Simulation summary

r2SCAN+rVV10 predicts that KBiSe2 (R-3m) has a calculated minimum direct band gap of 1.79 eV. As measured, KBiSe2 (alloy, Fm-3m) has a band gap of 0.84 eV (diffuse reflectance).

r2SCAN+rVV10 gives orthorhombic Ho4SiTe3 (Cmmm) (remark: 4f levels left out) a calculated band gap of 0.00 eV.

r2SCAN meta-GGA predicts that trigonal GdZrNi2As2 (P-3m1) has a G-modulus of 68 GPa and a Young's modulus of 175 GPa.

r2SCAN meta-GGA gives a (012)-oriented orthorhombic Pr3BiO4Br4 surface (Pmm2) a surface energy σ of 0.40 J/m^2.